First-principles data

Calculations on MgMn<sub>5</sub>SSe<sub>5</sub> [Cm, #8] with PBEsol+SOC (remark: not the ground state) yield a magnetic moment per atom of 2.00 μ_B/atom.
Calculations on LaPd<sub>3</sub>Au<sub>2</sub> [P6/mmm, #191] with DFT (PBEsol) yield a density of states N(E) averaged over approximately E<sub>F</sub> ± 0.4 eV of 0.462 states/eV per atom and a frequency of the highest optical mode at Γ in the computed cell of 246.3 cm⁻¹.
With DFT (PBEsol), we obtain for V<sub>2</sub>NbC<sub>2</sub> [C2/c, #15] a heat of formation of -0.56 eV per atom.
With PET-OMat-S (machine-learned potential), we obtain for half-Heusler ErPdBi (remark: without LO-TO splitting) a highest phonon wavenumber at q = 0 (without LO–TO splitting) of 135 cm⁻¹.
Calculations on Sr<sub>4</sub>PBiO [I4mm, #107] with DFT (PBEsol) yield an incompressibility of 44 GPa.
With r²SCAN+rVV10, we obtain for Mn<sub>2</sub>CoAl [F-43m, #216] (+3% biaxial strain parallel to (110)) (remark: doubtful: the run may have ended in a false, metastable or unconverged electronic or spin state) a magnetic moment per atom of 2.00 μ_B/atom. In the lab, unstrained Mn2CoAl (F-43m) shows a saturation moment per atom of 0.5 μB (polycrystal, 5 K, SQUID magnetometry).
With r²SCAN0, we obtain for InAlN<sub>2</sub> [R-3m, #166] (at 6 gigapascals) a theoretical band gap E<sub>g</sub> of 4.47 eV. Measurements on Al0.5In0.5N (alloy, wurtzite, P63mc) find an optical gap of 2.56 eV (film, sputtered on sapphire, degenerate n-type 10^20-10^21 cm-3, Burstein-Moss shifted).
With PBEsol on HSE06 bands with spin–orbit coupling, we obtain for 2H-WS2 [P63/mmc] an electron mobility (directional average, 300 K) of 213.7 cm2/V·s, a basal-plane electron mobility at room temperature of 213.3 cm2/V·s, an electron mobility (∥ c, 300 K) of 214.6 cm2/V·s, a μ<sub>n</sub> (∥ stress, 300 K) of 213.3 cm2/V·s, an average electron mobility perpendicular to the stress at room temperature of 213.9 cm2/V·s and an isotropically averaged hole mobility (T = 300 K) of 869.5 cm2/V·s.
With PET-OMAD-S (machine-learned potential), we obtain for MgSi<sub>2</sub> [R-3m, #166] (remark: without LO-TO splitting) a highest phonon wavenumber at q = 0 (without LO–TO splitting) of 446 cm⁻¹.
With r2SCAN meta-GGA, we obtain for Ge<sub>3</sub>S<sub>2</sub>Te [P-3m1, #164] a crystal density of 5.189 g/cc, an average nearest-neighbor distance ⟨d<sub>NN</sub>⟩ of 2.766 Å, a lattice parameter a of 3.964 Å, a c of 9.635 Å and a mean bond length between the Ge site and its 6 nearest neighbours of 2.798 Å.
Calculations on InBr (indium(I) bromide) [Cmcm, #63] with r2SCAN meta-GGA yield a frequency of the highest optical mode at Γ in the computed cell of 96.22 cm⁻¹.
Calculations on PbGeO4 [P21/c] with DFT-LDA yield a heat of formation of -1.55 eV per atom.
Calculations on Cs<sub>2</sub>NaCdF<sub>6</sub> [Fm-3m, #225] (at 4 gigapascals) with DFT (PBEsol) (remark: doubtful: the average over energy may be far from the value at the Fermi level itself, and can even change the other way) yield a density of states N(E) averaged over approximately E<sub>F</sub> ± 0.2 eV of 0.833 states/eV per atom.
Calculations on CuPt-ordered GaAlAs<sub>2</sub> with GFN1-xTB (tight binding) yield a cell volume per atom of 22.8 Å³ per atom.
With HSE06 hybrid DFT, we obtain for rutile ruthenium dioxide (+1.5% biaxial strain parallel to (110)) a lowest zone-centre optic mode frequency (negative when imaginary) of 214.2 cm⁻¹.
Calculations on TiV [P21/m] with DFT (PBEsol) yield a crystal density of 5.584 g/cc, an average nearest-neighbor distance ⟨d<sub>NN</sub>⟩ of 2.543 Å, a lattice parameter a of 2.744 Å, a lattice parameter b of 4.193 Å, a c of 5.221 Å and an interaxial angle β in the conventional cell of 101.9 degrees.
With PET-OMat-S (machine-learned potential), we obtain for SnSi<sub>3</sub>Ge<sub>4</sub> [Pm, #6] a cell volume per atom of 23.8 Å³ per atom.
Calculations on ScIr<sub>2</sub>Ga [Fm-3m, #225] (+1% biaxial strain parallel to (110)) with r2SCAN meta-GGA yield a density of states N(E) averaged over approximately E<sub>F</sub> ± 0.2 eV of 0.105 states/eV per atom, a strain energy of 3.454 meV atom⁻¹ and a mean in-plane stress σ<sub>∥</sub> (positive = tensile) of 3.636 GPa.
Calculations on MgCd<sub>2</sub>ZnSe<sub>4</sub> [R3m, #160] with HSE06 hybrid DFT yield a heat of formation of -0.94 eV per atom.
Calculations on Al<sub>7</sub>As<sub>5</sub>Sb<sub>2</sub> [R3m, #160] (at 1.5 gigapascals) with HSE06 hybrid DFT yield a lowest zone-centre optic mode frequency (negative when imaginary) of 37.10 cm⁻¹.
With HSE06 hybrid DFT, we obtain for AsTe2 [C2/m] a theoretical band gap E<sub>g</sub> of 0.00 eV.
With BEEF-vdW, we obtain for Sc<sub>2</sub>SbBi [P6<sub>3</sub>/mmc, #194] (+1.5% biaxial strain parallel to (0001)) a density of states N(E) averaged over approximately E<sub>F</sub> ± 0.2 eV of 0.234 states/eV per atom, a strain energy of 3.268 meV atom⁻¹ and a mean in-plane stress σ<sub>∥</sub> (positive = tensile) of 1.254 GPa.
With optB88-vdW, we obtain for monoclinic Sn8In2CaSr [No. 12] (remark: doubtful: it includes the strain energy of another functional's geometry) a mixing energy relative to SrInSn<sub>4</sub> and CaInSn<sub>4</sub> in the Immm structure of 2.790 meV atom⁻¹.
Calculations on Heusler ZrPd<sub>2</sub>Al with MS-B86bl yield a density of states N(E) averaged over approximately E<sub>F</sub> ± 0.2 eV of 0.658 states/eV per atom and an average Fermi velocity of 4.230 10⁵ m/s.
Calculations on Ba<sub>2</sub>Zn<sub>4</sub>AlGaSn<sub>2</sub> [Amm2, #38] with DFT (PBEsol) yield a cell volume per atom of 23.1 Å³ per atom.
Calculations on AlZn<sub>3</sub>GaSe<sub>6</sub> [R3m, #160] with HSE06+D3(BJ) yield a heat of formation of -0.76 eV per atom.
With r²SCAN+rVV10, we obtain for Fr6Te2SeS [P3] a hole conductivity effective mass (directional harmonic mean) of 1.186 m_e and a mixing energy relative to Fr<sub>3</sub>TeSe and Fr<sub>3</sub>TeS in the P-6 structure of 3.407 meV atom⁻¹.
Calculations on D019 MoCo3 [P63/mmc] with EAM (force field) yield a cell volume per atom of 12.2 Å³ per atom. In experiments on it, the volume is 11.69 Å³/atom (diffraction).
Calculations on Rb4Au4SeS3 [Imm2] with r2SCAN meta-GGA yield a hole conductivity effective mass (directional harmonic mean) of 0.911 m_e, a frequency of the highest optical mode at Γ in the computed cell of 329.7 cm⁻¹ and a mixing energy relative to RbAuS and RbAuSe in the Cmcm structure of 1.286 meV atom⁻¹.
Calculations on Ba<sub>3</sub>Ga<sub>4</sub>O<sub>9</sub> [R-3m, #166] with AM05 (remark: doubtful: it includes the strain energy of another functional's geometry) yield a heat of formation of -2.22 eV per atom.
With HSE06 hybrid DFT, we obtain for K<sub>2</sub>GaCoO<sub>4</sub> [Pm, #6] (at the lattice parameters of K<sub>2</sub>AuCoO<sub>4</sub>) a magnetic moment per atom of 0.00 μ_B/atom.
With r2SCAN meta-GGA, we obtain for MgVCl<sub>6</sub> [R-3, #148] (at the lattice parameters of MgCrCl<sub>6</sub>) (remark: without LO-TO splitting) a highest phonon wavenumber at q = 0 (without LO–TO splitting) of 341 cm⁻¹.